formula & space group & theory & computed band gap [eV] & experiment \\
\hline
Ta$_{16}$Sc$_{15}$SbO$_{64}$ & C2, no. 5 & r2SCAN meta-GGA & 2.9 & - \\
Sc$_2$TeS$_2$ & Immm, no. 71 & HSE06 hybrid DFT & 1.6 & - \\
InSbS$_3$ & Pnma, no. 62 & G0W0 with spin-orbit coupling & 2.2 & - \\
Sc8Pd2Pt & C2/m & HSE06 hybrid DFT & 0.0 & - \\
ZrSc$_{16}$Ge$_{15}$O$_{56}$ & R-3m, no. 166 & HSE06 hybrid DFT & 5.5 & - \\
hexagonal Y$_2$O$_2$S & P-3m1, no. 164 & HSE06 hybrid DFT & 4.1 & band gap = 4.8 eV \\
AlY$_3$O$_6$ & Cmc2$_1$, no. 36 & HSE06 hybrid DFT & 6.1 & - \\
WCr47C48 & P-62m & r2SCAN meta-GGA & 0.0 & - \\
Al$_2$ZnSe$_4$ & I-4, no. 82 & r²SCANh & 3.5 & band gap = 3.68 eV (single crystal, 10 K, direct, from A exciton series limit, E||c, excitonic reflection spectra) \\
Sn$_2$BeMgP$_4$ & I-4, no. 82 & HSE06 hybrid DFT & 1.9 & - \\
CeZrIn6 & P4/mmm & GGA-PBEsol & 0.0 & - \\
L-SbOF & - & HSE06+D3 & 4.2 & - \\
α-Y$_2$Si$_2$O$_7$ & - & HSE06 hybrid DFT & 6.5 & - \\
ZnCN2 & I-42d & DD-r²SCANH with spin-orbit coupling & 6.1 & band gap = 4.32 eV (indirect gap) \\
Ni$_4$Mg$_9$Sc$_{11}$ & Cmmm, no. 65 & r²SCAN+rVV10 & 0.0 & - \\
InSc$_3$ & Pm-3m, no. 221 & r2SCAN meta-GGA & 0.0 & - \\
RuZnO$_4$ & P2$_1$/c, no. 14 & r2SCAN meta-GGA & 0.0 & - \\
Ti$_4$Bi$_2$O$_{11}$ & C2/m, no. 12 & G0W0 with spin-orbit coupling & 3.8 & Ti4Bi2O11 (monoclinic, C2/c): optical gap = 3.24 eV (powder, UV-Vis diffuse reflectance) \\
CuAl5Te8 & P-42m & HSE06+D3 & 1.5 & - \\
Mo$_4$Cs$_2$O$_{13}$ & P-1, no. 2 & HSE06 hybrid DFT & 4.6 & - \\
Li3YS3 & R-3 & HSE06 hybrid DFT & 4.0 & - \\
Mg$_2$Na$_3$SbO$_6$ & C2/m, no. 12 & HSE06 hybrid DFT & 5.2 & - \\
BaCu2SiS4 & P3121 & HSE06 hybrid DFT & 3.3 & - \\
IrGe4 & P3121 & r2SCAN meta-GGA & 0.0 & - \\
Ge$_2$Te$_3$ & P-31m, no. 162 & HSE06 hybrid DFT & 1.1 & - \\
Sr7Zr(BO3)6 & R-3 & HSE06 hybrid DFT & 5.9 & - \\
MnCuCl$_3$ & R-3, no. 148 & GGA-PBEsol & 1.7 & - \\
ordered ScW$_{0.9375}$Mo$_{0.0625}$N$_3$ & R3, no. 146 & r²SCANh & 2.4 & - \\
WSr$_3$O$_6$ & Cc, no. 9 & DD-r²SCANH with spin-orbit coupling & 5.7 & - \\
Ag$_2$Sc$_7$Te$_2$ & Imm2, no. 44 & HSE06 hybrid DFT & 0.0 & - \\
Rb3OI & P63/mmc & HSE06 hybrid DFT & 1.9 & - \\
LiZrS2 & R3m & r2SCAN meta-GGA & 0.0 & - \\